Computed values

At the r²SCAN level, yttrium scandium indium nitride (Y3Sc2InN6) [No. 156] shows an orientationally averaged effective hole mass (harmonic average) of 0.621 mₑ.
At the LDA level, HInO2 [No. 31] shows a calculated energy gap of 1.90 eV. In the lab, HInO2 (Pmn21) shows an optical gap of 3.7 eV (at an unstated temperature, by diffuse reflectance, on a powder).
At the PET-OMat-S (machine-learned potential) level, 3R-CaSi2 (-2.4% biaxial strain in the (0001) plane) shows an average volume per atom of 21.8 Å^3/atom. In the lab, unstrained CaSi2 (P-3m1) shows a volume of 22.25 Å³/atom (diffraction).
According to PBEsol, InAl2P2N [P3m1] has an average volume per atom of 18.5 Å^3/atom.
According to SevenNet-0 (machine-learned potential), intermetallic AgCu2Ni [No. 216] has a lowest zone-centre optic mode frequency (negative when imaginary) of 135.7 cm^-1.
At the PBEsol level, Hf4VCN4 [No. 160] shows a theoretical density of 12.63 g cm⁻³, a nearest-neighbor distance averaged over all atoms of 2.206 Å, a lattice constant a of 3.160 Å, a lattice constant c of 38.00 Å and a mean V-site bond distance (CN = 6) of 2.143 Å.
At the r²SCAN level, yttrium oxide (Y2O3) [No. 60] (remark: doubtful) shows an orientationally averaged effective hole mass (harmonic average) of 1.845 mₑ.
At the PET-OMat-S (machine-learned potential) level, ordered InP0.5Sb0.5 [No. 160] (remark: without LO-TO splitting) shows a maximum zone-center phonon frequency (no LO-TO splitting) of 277 cm^-1.
According to WC, In3N2Sb [No. 119] has a D(E) averaged from about 0.2 eV below to about 0.2 eV above EF of 0.304 states/eV per atom.
According to MS2, ordered Ga0.5In0.5N [No. 31] (Pm order with 50% unlike pairs) (remark: doubtful: it includes the strain energy of another functional's geometry) has a configurational energy (P3m1 ordering taken as zero) of -22.88 meV per atom.
At the HSE06 level, a 2D sheet of ordered Zr0.25Hf0.75S2 shows a calculated Eg^dir of 2.073 eV.
According to PBEsol, ordered Si2.5Ge0.5N4 [No. 9] (+1% biaxial strain in the (001) plane) has a total energy per atom referenced to zero strain of 2.924 meV per atom and a mean in-plane stress (negative in compression) of 4.460 GPa.
At the PBE+D3(BJ) level, ordered Sb2Se1.5Te1.5 [No. 6] (-3% uniaxial strain along [100]) shows a lattice constant a of 11.31 Å, a b-axis length of 4.132 Å, a lattice constant c of 12.45 Å, a theoretical density of 6.314 g cm⁻³, a nearest-neighbor distance averaged over all atoms of 2.781 Å and a min. Sb–1NN distance of 2.638 Å.
According to SevenNet-0 (machine-learned potential), NiRu2 [P-3m1] has an average volume per atom of 13.0 Å^3/atom.
At the PET-OMAD-S (machine-learned potential) level, Si-III shows an incompressibility of 85 GPa. Experiment gives Si (Ia-3) a bulk modulus of 117 GPa (Si-III (bc8), pressure derivative fixed at 5, compression).
According to PET-MAD-S 1.6 (machine-learned potential), ordered HgS0.75Se0.25 [No. 156] has an average volume per atom of 27.0 Å^3/atom.
At the PBEsol level, ordered Sc0.5Ga0.5N [No. 166] shows an orientationally averaged effective hole mass (harmonic average) of 0.603 mₑ.
According to LDA, hafnium zirconium titanium nitride (Hf2ZrTi2N5) [No. 139] (-0.75% biaxial strain in the (001) plane) has a D(E) averaged from about 0.2 eV below to about 0.2 eV above EF of 0.376 states/eV per atom.
According to LDA, a sheet of ReSSe has a D(E) averaged from about 0.2 eV below to about 0.2 eV above EF of 0.497 states/eV per atom and an average two-dimensional elastic modulus E2D of 143.5 N/m.
At the MACE-MPA-0 (machine-learned potential) level, barium bismuth tantalum oxide (Ba2BiTaO6) [No. 123] shows an average volume per atom of 16.4 Å^3/atom.
According to PBEsol, AgBr [Fm-3m] (on the lattice of AgCl) has a Hill-averaged Poisson ratio of 0.438. Experimentally, unstrained AgBr (rock salt, Fm-3m) has a Poisson's ratio of 0.399 (single crystal, 300 K, Hill average of measured single-crystal constants, ultrasonic pulse).
According to PBEsol, ε-HfH2 [No. 139] (remark: without LO-TO splitting) has a maximum zone-center phonon frequency (no LO-TO splitting) of 1375 cm^-1.
At the PBE level, SnSi5Ge6 [Cm] (remark: doubtful) shows an electron band mass of 0.10 mₑ.
According to r²SCAN, potassium phosphide (K3P) [No. 194] has an average volume per atom of 35.0 Å^3/atom.